First-principles data

KSr₂Hf₂TiON₅ (P4/nmm)
functional: DFT (r2SCAN)
volume: 16.1 Å³ per atom

palladium gallium iridium oxide (PdGa₂Ir₃O₁₂) (Cmmm)
functional: DFT (r2SCAN)
volume: 10.5 Å³ per atom

Bi₂Cd₃OF₁₀ (R3̄m)
functional: r2SCAN+rVV10
volume: 13.7 Å³ per atom

lithium copper vanadium oxide (LiCuVO₄) (Imma)
functional: r2SCAN+U
volume: 10.1 Å³ per atom
measured: volume = 10.29 Å³/atom (diffraction)

La16MnIr15O48 (P-1)
functional: DFT (r2SCAN)
volume: 12.7 Å³ per atom

KBaVO4 (Pnma)
functional: PBE0
volume: 17.1 Å³ per atom
measured: volume = 17.08 Å³/atom (diffraction)

LuNiGe (Pnma)
functional: DFT (r2SCAN)
volume: 16.6 Å³ per atom

NaSiSe₂ (P1̄)
functional: r2SCAN+rVV10
volume: 25.8 Å³ per atom

iron tantalum oxide (FeTaO₄) (I4₁md)
functional: r2SCAN+U
volume: 11.1 Å³ per atom

MgZn3O4 (P-4m2)
functional: hybrid DFT (HSE06)
volume: 11.9 Å³ per atom

LaCu₁₆Ga₈Al₇Te₃₂ (P4̄)
functional: HSEsol
volume: 27.2 Å³ per atom

Sc₅Pt₂In₄ intermetallic (Pbam)
functional: DFT (r2SCAN)
volume: 20.8 Å³ per atom

barium molybdenum nitride (BaMo₃N₆) (P6̄2m)
functional: DFT (r2SCAN)
volume: 14.8 Å³ per atom

scandium tungsten oxide (Sc₂W₃O₁₂) (P2₁3)
functional: DFT (r2SCAN)
volume: 19.5 Å³ per atom
measured: Sc2W3O12 (Pbcn): volume = 18.19 Å³/atom (150 K, diffraction)

niobium tungsten oxide (NbW₂O₈) (P2₁2₁2₁)
functional: r2SCAN+U
volume: 13.9 Å³ per atom

Ge3Mo2O9 (P-1)
functional: r2SCAN+U
volume: 10.3 Å³ per atom

TlNi₂GeO₃(AsO₄) (P31c)
functional: r2SCAN+U+rVV10
volume: 12.7 Å³ per atom

VIr₃ intermetallic (P6₃/mmc)
functional: DFT (r2SCAN)
volume: 13.8 Å³ per atom
measured: VIr3 (Pm-3m): volume = 13.85 Å³/atom (diffraction)

indium aluminum nitride (In₅Al₇N₇) (P3m1)
functional: DFT (r2SCAN)
volume: 14.4 Å³ per atom

CdGeN₂ (I4̄2d)
functional: DFT (r2SCAN)
volume: 13.1 Å³ per atom

Hf₂N₂Po (I4/mmm)
functional: DFT (r2SCAN)
volume: 17.8 Å³ per atom

Li₇O₂Cl₃ (I4/mmm)
functional: r2SCAN+rVV10
volume: 12.3 Å³ per atom

Cu2Mg13O16 (C2/m)
functional: r2SCAN+U+rVV10
volume: 9.6 Å³ per atom

Fe₂₃RuTeS₄₇ (Pm)
functional: DFT (r2SCAN)
volume: 13.8 Å³ per atom